Simulation summary

Q: What does r2SCAN-L give for CsSbS2 (P21/c, #14)?
A: The volume per atom is 33.6 A^3/atom.
Measurements on it find a volume of 32.64 Å³/atom (diffraction).

Q: What does OFR2 give for YbAgGe (P-62m)?
A: The E_f is -0.56 eV atom⁻¹.

Task: estimate the PBE+D3 result for MgO (magnesium oxide).
Answer: transverse optical phonon frequency at the Γ point 395 cm^-1
In experiments on it, the zone-centre TO phonon is 12.05 THz, or 401.9 cm⁻¹.

Q: What does r2SCANh give for alpha-Bi2O2(SeO3) (Aem2)?
A: The electronic part of the relative permittivity (ε_el) is 4.41.

Q: What does QSGW give for NaInO2 (sodium indate) (R-3m, #166) (structure from r2SCAN relaxation)?
A: The theoretical minimum direct band gap is 5.70 eV.
As measured, it has a band gap of 3.85 eV (powder, diffuse reflectance).

Q: What does DFT-PBEsol give for delafossite silver indium oxide?
A: The E_f is -1.08 eV atom⁻¹.

Task: estimate the r2SCAN+D3 result for dimorphite (As4S3) (Pnma).
Answer: bulk modulus B 11 GPa
Experimentally, it has a bulk modulus of 17 GPa (dimorphite, static compression).

Q: What does LC-ωPBE give for CuLa3O2S3 (Pnma, #62) (structure from r2SCAN relaxation)?
A: The theoretical minimum direct band gap is 6.54 eV.

Q: What does B3LYP give for Ti2Na2Sb2O (I4/mmm, #139)?
A: The θ_D is 322 K.
Experimentally, it has a Debye temperature of 209 K (calorimetric, low-temperature heat capacity fit).

Task: estimate the revPBE result for rock salt silver fluoride.
Answer: E_f -0.90 eV atom⁻¹
Experiment gives it a formation enthalpy of -205 kJ/mol (at 298 K, from a thermochemical table).

Q: What does TASK give for SnBaS2 (P21/c, #14) (lattice parameters and atomic positions from r2SCAN+rVV10)?
A: The theoretical energy gap is 2.82 eV.
Experiment gives it a band gap of 2.4 eV (monoclinic).

Task: estimate the DFT (LDA) result for CoP (Pnma).
Answer: aggregate shear modulus 127 GPa, tensile modulus (isotropic) 324 GPa, ν_iso 0.270, elastic stiffness coefficient c11 415 GPa, elastic stiffness coefficient c12 172 GPa and elastic stiffness coefficient c13 144 GPa

Task: estimate the DFT-r2SCAN result for C15 Mo2Zr.
Answer: elastic stiffness coefficient c33 266 GPa, elastic stiffness coefficient c44 66.6 GPa and elastic stiffness coefficient c66 66.6 GPa

Task: estimate the HSEsol result for Pb5Ge3O11 (lead germanate) (P3, #143).
Answer: E_f -1.46 eV atom⁻¹

Task: estimate the optB86b-vdW result for 211 MAX phase AlNb2C.
Answer: volume per atom 14.5 A^3/atom

Q: What does revPBE give for scacchite (manganese(II) chloride) (R-3m, #166)?
A: The spin moment per Mn atom is 4.41 Bohr magnetons.

Q: What does r2SCAN+D4 give for ammonium chloride phase III?
A: The E_f is -0.69 eV atom⁻¹.
Measurements on NH4Cl (α, cubic) find a formation enthalpy of -0.544 eV/atom (298 K).

Task: estimate the HSE06 with spin-orbit coupling result for tetragonal scheelite bismuth vanadate (structure from r2SCAN relaxation).
Answer: theoretical minimum direct band gap 3.18 eV

Task: estimate the PBE0 result for perovskite TiYO3 (Pnma, #62).
Answer: volume per atom 11.5 A^3/atom
In experiments on it, the volume is 11.55 Å³/atom (293 K, diffraction).

Q: What does revTPSS give for zinc aluminate spinel?
A: The bulk modulus B is 200 GPa.
Measurements on it find a bulk modulus of 204 GPa (spinel, powder, 298 K, isothermal, 3rd-order Birch-Murnaghan fit, K' free, high-pressure X-ray diffraction).

Q: What does DFT-r2SCAN give for Heusler Ru2TiSn (Fm-3m)?
A: The E_f is -0.65 eV atom⁻¹.

Task: estimate the optB88-vdW result for sillenite-type TiBi12O20.
Answer: bulk modulus B 59 GPa

Task: estimate the DFT-PBE result for Au2Nb (P6/mmm, #191).
Answer: E_f -0.15 eV atom⁻¹

Q: What does revPBE+D3 give for AgAlTe2 (silver aluminum telluride) (I-42d, #122)?
A: The volume per atom is 29.5 A^3/atom.
Experimentally, it has a volume of 29.31 Å³/atom (diffraction).